Calculated properties

HgZnSSe (space group P3m1)
functional: Stillinger-Weber (force field)
single-crystal elastic constant C44: 25.20 GPa
Poisson's ratio (Voigt–Reuss–Hill average): 0.335
longitudinal acoustic velocity (polycrystalline average): 3.941 km/s
transverse elastic wave velocity in the polycrystal: 1.965 km/s
Debye characteristic temperature from elastic data: 228.3 K

TiTaC<sub>2</sub> (space group R-3m)
functional: PBE
volume: 10.7 A^3/atom

osmium diselenide (space group Pnnm)
functional: PBEsol
lowest optical phonon frequency at Γ (imaginary shown as negative): 108.9 cm-1
κ<sub>l</sub>,avg (300 K): 33.25 W/(m K)
average lattice thermal conductivity of the isotopically pure crystal at 300 K: 36.01 W/(m K)

Pt2Al3 (space group P-3m1), -3% biaxial strain in the (0001) plane
functional: MACE-MPA-0 (machine-learned potential)
E(ε) − E(0): 22.96 meV per atom
direction-averaged in-plane stress σ<sub>ip</sub> (positive for tension): -7.629 GPa

3C-silicon carbide, +2.4% uniaxial strain along [110]
functional: PET-MAD-S 1.6 (machine-learned potential)
κ<sub>l</sub>,avg (300 K): 428.6 W/(m K)
average lattice thermal conductivity of the isotopically pure crystal at 300 K: 484.7 W/(m K)
lab value: unstrained SiC (β, F-43m): thermal conductivity = 4.9 W/(cm K)

cubic boron arsenide (space group F-43m), +0.8% uniaxial strain along [001]
functional: GW (G0W0@PBE)
calculated lowest direct band-gap energy E<sub>dir</sub>: 4.057 eV
lab value: unstrained BAs (F-43m): smallest direct gap = 4.12 eV (298 K, ellipsometry)

ZrPdSn (space group F-43m)
functional: PBEsol
lowest optical phonon frequency at Γ (imaginary shown as negative): 176.3 cm-1
κ<sub>l</sub>,avg (300 K): 15.41 W/(m K)
average lattice thermal conductivity of the isotopically pure crystal at 300 K: 16.48 W/(m K)

D022 vanadium trialuminide, at 6 GPa
functional: LDA
volume: 13.5 A^3/atom

rock-salt SrS (space group Fm-3m), +2.4% biaxial strain in the (001) plane
functional: GW (G0W0@LDA)
calculated band gap E<sub>g</sub>: 4.07 eV
lab value: unstrained SrS (Fm-3m): band gap = 4.1 eV (298 K)

infinite-layer CaCuO<sub>2</sub>
functional: PBEsol
resistivity–mean free path product in the basal plane: 12.26 10⁻¹⁶ Ω m²
product of resistivity and electron mean free path along the c direction: 838.4 10⁻¹⁶ Ω m²

In<sub>2</sub>NP (space group R3m)
functional: PBEsol
density of states within about 0.2 eV of the Fermi energy: 0.129 states/eV per atom

NbTaMo (space group I4mm)
functional: RPBE
density of states within about 0.2 eV of the Fermi energy: 0.957 states/eV per atom
average Fermi velocity: 4.878 10⁵ m/s

NaYSe<sub>2</sub> (space group R-3m)
functional: PBEsol
calculated band gap E<sub>g</sub>: 1.72 eV

VNbCP (space group R3m)
functional: PBE
volume: 12.6 A^3/atom

Ir2P (space group Fm-3m)
functional: PET-OMAD-S (machine-learned potential)
Hill-averaged shear modulus G<sub>H</sub>: 90.67 GPa
Hill-averaged Young's modulus: 246.4 GPa
single-crystal elastic constant C11: 574.0 GPa
single-crystal elastic constant C12: 148.4 GPa
single-crystal elastic constant C44: 46.85 GPa
Poisson's ratio (Voigt–Reuss–Hill average): 0.358

cadmium sulfide (space group P6<sub>3</sub>/mmc)
functional: PBEsol
Hill-averaged shear modulus G<sub>H</sub>: 16.38 GPa
Hill-averaged Young's modulus: 46.11 GPa
total energy per atom referenced to the wurtzite (B4) structure: 129.4 meV per atom
Poisson's ratio (Voigt–Reuss–Hill average): 0.407
longitudinal acoustic velocity (polycrystalline average): 4.187 km/s
lab value: CdS (P63mc): shear modulus = 15 GPa, Young's modulus = 45 GPa, Poisson's ratio = 0.364 (isotropic average of measured elastic constants), longitudinal speed of sound = 4.5 km/s (single crystal, 300 K, piezoelectrically active mode)

rock-salt niobium carbide, at 6 GPa
functional: LDA
K<sub>0</sub>: 359 GPa
lab value: NbC (Fm-3m) at ambient pressure: bulk modulus = 300 GPa (room-temperature experiment of Brown et al. 1966)

InAl<sub>2</sub>BN<sub>4</sub> (space group P-42m)
functional: PBEsol
length of lattice vector a: 4.373 Å
unit-cell parameter c: 4.270 Å
density: 4.791 g/cm³
average nearest-neighbor distance: 1.770 Å
shortest B–neighbor distance in the first coordination shell: 1.649 Å
distance from boron to the furthest atom in its first coordination sphere: 1.649 Å

rock-salt scandium antimonide (space group Fm-3m), at 1.5 GPa
functional: PET-OMAD-S (machine-learned potential)
remark: without LO-TO splitting
ω<sub>max</sub>(Γ): 223 cm-1

zircon-type lutetium orthovanadate (space group I4<sub>1</sub>/amd), at 9 GPa
functional: PBEsol
remark: without LO-TO splitting
ω<sub>max</sub>(Γ): 954 cm-1
lab value: LuVO4 (I41/amd) at ambient pressure: highest zone-centre phonon = 900 cm⁻¹ (single crystal, polarized micro-Raman spectroscopy)

zinc-blende ZnS (space group F-43m), at 10 GPa
functional: PBEsol
harmonic mean of the directional hole effective masses: 0.363 m_e
Hill-averaged shear modulus G<sub>H</sub>: 31.69 GPa
Hill-averaged Young's modulus: 87.51 GPa
single-crystal elastic constant C11: 145.9 GPa
single-crystal elastic constant C12: 110.2 GPa
lab value: ZnS (F-43m) at ambient pressure: Young's modulus = 74.5 GPa (Cleartran grade), C12 = 65.3 GPa (single crystal, 300 K); ZnS (cubic, F-43m) at ambient pressure: C11 = 107.9 GPa (single crystal, 298 K); ZnS (sphalerite, F-43m) at ambient pressure: shear modulus = 32.3 GPa (isotropic polycrystal average); ZnS (zincblende, F-43m) at ambient pressure: hole mass = 0.59 m_e (300 K)

GaAl2P2N (space group Cm)
functional: PBEsol
formation energy: -0.62 eV per atom

AlB2-type magnesium diboride (space group P6/mmm), -0.8% uniaxial strain along [0001]
functional: CHGNet 0.3.0 (machine-learned potential)
E(ε) − E(0): 0.460 meV per atom
uniaxial stress (tension positive): -1.215 GPa

δ-TiH2 (space group Fm-3m), at 4 GPa
functional: PBEsol
remark: without LO-TO splitting
ω<sub>max</sub>(Γ): 1344 cm-1